Calculated properties

hexagonal TiRh (P-6m2) (using the TiCo cell parameters) was studied in WC, where its density of states N(E) averaged over approximately E_F ± 0.2 eV equals 1.071 states/eV per atom and its average v_F equals 3.097 10⁵ m/s.
Measurements on FeAl (Pm-3m) find an ordered moment of 0 μB (for Fe). Within GGA-PBE, B2 FeAl is found to have a density of states N(E) averaged over approximately E_F ± 0.2 eV of 1.117 states/eV per atom, a degree of spin polarisation around E_F of -76.09 % and a maximum spin magnetic moment on a single atom of 0.740 Bohr magnetons.
Within LDA, Hf2SSe2Te (P3m1) (+2.4% biaxial strain in the (0001) plane, other dimensions held) is found to have a density of states N(E) averaged over approximately E_F ± 0.2 eV of 0.152 states/eV per atom.
Within GGA-PBEsol, rhombohedral Ti2CN (R-3m) is found to have a density of states N(E) averaged over approximately E_F ± 0.2 eV of 0.323 states/eV per atom and an average v_F of 6.131 10⁵ m/s.
tetragonal Pb2TiCrO6 (P4/mmm) was studied in LDA, where its density of states N(E) averaged over approximately E_F ± 0.2 eV equals 0.323 states/eV per atom, its degree of spin polarisation around E_F equals 95.36 % and its maximum spin magnetic moment on a single atom equals 1.842 Bohr magnetons.
Within GGA-PBE, tetragonal AuBi3 (P4/mmm) (P = 4 GPa) is found to have a density of states N(E) averaged over approximately E_F ± 0.2 eV of 0.446 states/eV per atom and an average v_F of 11.25 10⁵ m/s.
Within PBE+U, cubic PbVO3 (Pm-3m) (P = 12 GPa) is found to have a density of states N(E) averaged over approximately E_F ± 0.2 eV of 0.286 states/eV per atom and a degree of spin polarisation around E_F of 100 %.
tetragonal InLiO (P4/mmm) ((001) in-plane biaxial strain of -0.75%) was studied in LDA+SOC, where its density of states N(E) averaged over approximately E_F ± 0.2 eV equals 0.158 states/eV per atom and its average v_F equals 7.431 10⁵ m/s.
orthorhombic ScVW (Imma) was studied in LDA, where its density of states N(E) averaged over approximately E_F ± 0.2 eV equals 1.872 states/eV per atom and its maximum spin magnetic moment on a single atom equals 0.001 Bohr magnetons.
Within WC, B2 IrAl (remark: doubtful) is found to have a density of states N(E) averaged over approximately E_F ± 0.2 eV of 0.290 states/eV per atom.
trigonal HfPtSSe3 (P3m1) (strained +1.5% in shear between [11-20] and [0001]) was studied in PBE+D3(BJ), where its density of states N(E) averaged over approximately E_F ± 0.2 eV equals 0.108 states/eV per atom, its E(ε) − E(0) equals 0.273 meV/atom and its shear component of the stress tensor equals 0.271 GPa.
Experimentally, unstrained MnAuSb (F-43m) has an ordered moment of 4.2 μB (for Mn). Within vdW-DF-cx, half-Heusler MnAuSb (using the MnPtSb cell parameters) is found to have a density of states N(E) averaged over approximately E_F ± 0.2 eV of 0.483 states/eV per atom, an average v_F of 4.567 10⁵ m/s, a degree of spin polarisation around E_F of -43.92 % and a maximum spin magnetic moment on a single atom of 4.121 Bohr magnetons.
Within r²SCAN, monoclinic CoPd2NiGe4 (Pm) (P = 6 GPa) is found to have a density of states N(E) averaged over approximately E_F ± 0.2 eV of 0.273 states/eV per atom.
Within LDA, HfWTa2Si4 (Pm) is found to have a density of states N(E) averaged over approximately E_F ± 0.2 eV of 0.473 states/eV per atom.
rhombohedral TaS2 (R-3m) was studied in LDA, where its density of states N(E) averaged over approximately E_F ± 0.2 eV equals 0.485 states/eV per atom and its average v_F equals 5.341 10⁵ m/s.
Within r²SCAN, PbCaFeNbO6 (F-43m) is found to have a density of states N(E) averaged over approximately E_F ± 0.2 eV of 0.563 states/eV per atom, a degree of spin polarisation around E_F of -53.13 % and a maximum spin magnetic moment on a single atom of 1.821 Bohr magnetons.
Within GGA-PBE, orthorhombic CoNiSn2 (Pmm2) (ε_[100] = +1.2%, uniaxial) is found to have a density of states N(E) averaged over approximately E_F ± 0.2 eV of 0.613 states/eV per atom, an average v_F of 2.849 10⁵ m/s, a degree of spin polarisation around E_F of -54.56 %, a maximum spin magnetic moment on a single atom of 0.485 Bohr magnetons, an E(ε) − E(0) of 0.351 meV/atom and a stress along the uniaxial loading direction (positive for tension) of 0.248 GPa.
trigonal NiTeSe (P3m1) (+2% [0001] uniaxial strain, lateral dimensions fixed) was studied in GGA-PBE, where its density of states N(E) averaged over approximately E_F ± 0.2 eV equals 0.521 states/eV per atom, its average v_F equals 4.920 10⁵ m/s, its E(ε) − E(0) equals 1.678 meV/atom and its stress along the uniaxial loading direction (positive for tension) equals 1.090 GPa.
Within GGA-PBEsol, rhombohedral Sn2PbSi (R3m) is found to have a density of states N(E) averaged over approximately E_F ± 0.2 eV of 0.126 states/eV per atom.
Within GGA-PBE, orthorhombic ordered PdGe0.5Si0.5 (Pmm2) is found to have a density of states N(E) averaged over approximately E_F ± 0.2 eV of 0.417 states/eV per atom and an average v_F of 6.843 10⁵ m/s.
NaNiSe2 (C2/c) (-2% biaxial strain in the (001) plane) was studied in GGA-PBEsol, where its density of states N(E) averaged over approximately E_F ± 0.2 eV equals 0.596 states/eV per atom, its E(ε) − E(0) equals 3.543 meV/atom and its mean in-plane normal stress in the tension-positive convention equals -1.411 GPa.
Mo3MnN4 (P2/m) was studied in GGA-PBE, where its density of states N(E) averaged over approximately E_F ± 0.2 eV equals 0.569 states/eV per atom, its degree of spin polarisation around E_F equals 0.03 % and its maximum spin magnetic moment on a single atom equals 1.546 Bohr magnetons.
Within PW91, hexagonal LiPt3B (P6/mmm) is found to have a density of states N(E) averaged over approximately E_F ± 0.2 eV of 0.312 states/eV per atom.
Within GGA-PBE, tetragonal CaAl2 (I4/mmm) (using the CaCd2 cell parameters) (remark: doubtful) is found to have a density of states N(E) averaged over approximately E_F ± 0.2 eV of 0.450 states/eV per atom.
Co2Ni2GeSi3 (Pm) (-4.5% biaxial strain in the (100) plane, other dimensions held) was studied in GGA-PBEsol, where its density of states N(E) averaged over approximately E_F ± 0.2 eV equals 0.314 states/eV per atom, its E(ε) − E(0) equals 68.92 meV/atom and its mean in-plane normal stress in the tension-positive convention equals -22.80 GPa.
cubic InPtAgGa (F-43m) was studied in rev-vdW-DF2 (remark: doubtful), where its density of states N(E) averaged over approximately E_F ± 0.2 eV equals 0.243 states/eV per atom.
orthorhombic Al2B2N3P (Pmm2) was studied in rev-vdW-DF2, where its density of states N(E) averaged over approximately E_F ± 0.2 eV equals 0.168 states/eV per atom.
hexagonal LaOs3Pb2 (P6/mmm) (P = 3 GPa) was studied in TPSS, where its density of states N(E) averaged over approximately E_F ± 0.2 eV equals 1.218 states/eV per atom.
Within AM05, HfZrTaN3 (P3m1) is found to have a density of states N(E) averaged over approximately E_F ± 0.2 eV of 0.345 states/eV per atom.
Within r²SCAN, L12 NbCo3 (Pm-3m) (P = 7.5 GPa) is found to have a density of states N(E) averaged over approximately E_F ± 0.2 eV of 0.750 states/eV per atom and an average v_F of 3.039 10⁵ m/s.
orthorhombic RuCoNiGe6 (Imm2) (using the RuCoNiSi6 cell parameters) was studied in r²SCAN, where its density of states N(E) averaged over approximately E_F ± 0.2 eV equals 0.347 states/eV per atom.
As measured, La2NiTiO6 (P21/c) at ambient pressure has an ordered moment of 2.05 μB (for Ni, 1.5 K, neutron powder diffraction). Within GGA-PBE, tetragonal La2NiTiO6 (P4/mmm) (P = 6 GPa) is found to have a density of states N(E) averaged over approximately E_F ± 0.2 eV of 0.161 states/eV per atom, a degree of spin polarisation around E_F of 10.31 % and a maximum spin magnetic moment on a single atom of 0.533 Bohr magnetons.